| Crystal | Symmetry | Case | Functional | Remark | Result | expt. |
|---|---|---|---|---|---|---|
| MgCdZn2Te4 | Amm2 | Al substituting for Zn, 1 in 8 | DFT-HSE06 | - | computed largest eigenvalue gap in the neighborhood of the Fermi level 1.772 eV; computed energy gap between occupied and unoccupied states 0.000 eV | - |
| Al₃GaB₂P₆ | C2 | - | CAM-B3LYP | - | computed largest eigenvalue gap in the neighborhood of the Fermi level 4.433 eV; computed energy gap between occupied and unoccupied states 4.433 eV | - |
| Ga7Te10 | R32 | Mn substituting for Ga (site 1 of 3), 1 in 14 | DFT-PBEsol | doubtful: the moment doesn't fit the electron count, so bands are partly filled on this k-mesh | computed largest eigenvalue gap in the neighborhood of the Fermi level 0.357 eV; computed energy gap between occupied and unoccupied states 0.000 eV | - |
| W₂InCuO₈ | P2 | - | r2SCAN+rVV10 | - | computed largest eigenvalue gap in the neighborhood of the Fermi level 0.748 eV; computed energy gap between occupied and unoccupied states 0.748 eV | - |
| Zn₅Hg₃S₄Se₄ | Pm | neutral mercury antisite on the zinc site (site 4 of 5), 32-site supercell | SCAN+rVV10 | - | computed largest eigenvalue gap in the neighborhood of the Fermi level 0.610 eV; computed energy gap between occupied and unoccupied states 0.610 eV | - |
| ZrSe2 | P63/mmc | - | HSE06+D3(BJ) | - | computed largest eigenvalue gap in the neighborhood of the Fermi level 0.501 eV; computed energy gap between occupied and unoccupied states 0.501 eV | ZrSe2 (1T, P-3m1): band gap 1.2 eV |
| CsMg3CdAs3 | Pmm2 | neutral As-on-Mg antisite (site 1 of 3), 32-atom cell | DFT-HSE06 | doubtful | computed largest eigenvalue gap in the neighborhood of the Fermi level 0.385 eV | - |
| PbTi₂Ba₃O₉ | P-3m1 | - | DFT-HSE06 | - | computed largest eigenvalue gap in the neighborhood of the Fermi level 3.492 eV; computed energy gap between occupied and unoccupied states 3.492 eV | - |